## monoclinic ordered Sc0.5Al0.5N (Cm)
DFT-LDA results
remark: doubtful: it relaxed to a cell whose proportions differ from the given one's by over 8%
volume: 11.4 Å³ per atom

## orthorhombic ZnGeN2
DFT (PBE) results
volume: 11.7 Å³ per atom
lab value: volume = 11.40 Å³/atom (diffraction)

## monoclinic W6C5 (C2/m)
DFT (PBEsol) results
volume: 10.8 Å³ per atom

## rhombohedral GaP (R-3m)
DFT-LDA results
volume: 19.7 Å³ per atom
lab value: GaP (F-43m): volume = 20.24 Å³/atom (diffraction)

## monoclinic OsSbSe (P21/c)
DFT (PBEsol) results
volume: 19.8 Å³ per atom

## Sn2Ge2C (Cm)
DFT (PBE) results
volume: 22.6 Å³ per atom

## thortveitite-type V2Cd2O7
DFT (PBE) results
volume: 14.6 Å³ per atom
lab value: V2Cd2O7 (P-1): volume = 12.79 Å³/atom (296 K, diffraction)

## trigonal InScYN3 (P3m1)
PET-OMAD-S+D3(BJ) (machine-learned potential) results
volume: 12.3 Å³ per atom

## monoclinic NbFeO2Se2 (P2/m)
rev-vdW-DF2 results
volume: 16.2 Å³ per atom

## zinc-blende InP (F-43m)
PET-OMAD-S (machine-learned potential) results
volume: 25.4 Å³ per atom
lab value: volume = 25.03 Å³/atom (diffraction)

## fcc Ca (Fm-3m)
AM05 results
volume: 41.3 Å³ per atom
lab value: volume = 43.63 Å³/atom (299 K, diffraction)

## orthorhombic MoWTa (Fmm2)
DFT (PBEsol) results
volume: 16.1 Å³ per atom

## YScNb2O8 (P2)
r2SCAN meta-GGA results
volume: 12.0 Å³ per atom

## tetragonal Zn2SO (P4/mmm)
DFT-LDA results
volume: 12.5 Å³ per atom

## RbAsF6 (R-3)
r2SCAN meta-GGA results
volume: 14.8 Å³ per atom

## orthorhombic ZnHgMg2O4 (Amm2)
r2SCAN+rVV10 results
volume: 13.6 Å³ per atom

## monoclinic B3Al2As5 (C2)
r2SCAN meta-GGA results
volume: 17.1 Å³ per atom

## orthorhombic CrWSi4 (Cmmm)
PET-OMat-S (machine-learned potential) results
volume: 12.9 Å³ per atom

## Cu4SeSO10 (Cm)
DFT (PBE) results
volume: 13.0 Å³ per atom

## α-GeTe
DFT (PBEsol) results
volume: 26.2 Å³ per atom
lab value: GeTe (Fm-3m): volume = 27.16 Å³/atom (diffraction)

## tetragonal MgKAs (P4/nmm)
r2SCAN meta-GGA results
volume: 26.7 Å³ per atom

## monoclinic Sn2Ge5C (Pm)
PET-OMAD-S (machine-learned potential) results
volume: 22.6 Å³ per atom

## rhombohedral BiSb3I12 (R3)
PBE+D3(BJ) results
volume: 40.8 Å³ per atom

## tetragonal WSiC2 (P-4m2)
PET-OMat-S (machine-learned potential) results
volume: 11.8 Å³ per atom

## orthorhombic ordered Mg0.5Zn0.5O (Pmc21)
rigid-ion Morse (force field) results
volume: 11.8 Å³ per atom

## Si2CGe (R3m)
PET-MAD-S 1.6 (machine-learned potential) results
volume: 15.8 Å³ per atom

## orthorhombic ordered GaP0.75As0.25 (Pmm2)
DFT (PBE) results
volume: 21.5 Å³ per atom

## TiAlO3 (R3c)
DFT (PBEsol) results
volume: 9.4 Å³ per atom

## 2H-CoAgO2 (P63/mmc)
MACE-MPA-0 (machine-learned potential) results
volume: 11.5 Å³ per atom

## tetragonal ordered Ga0.5Al0.5P (P-4m2)
DFT (PBE) results
volume: 20.9 Å³ per atom

## monoclinic Sb8S6TeSe5 (Pm)
MACE-MPA-0+D3(BJ) (machine-learned potential) results
volume: 26.2 Å³ per atom

## Al2TaNbO8 (Cm)
DFT (PBEsol) results
volume: 11.8 Å³ per atom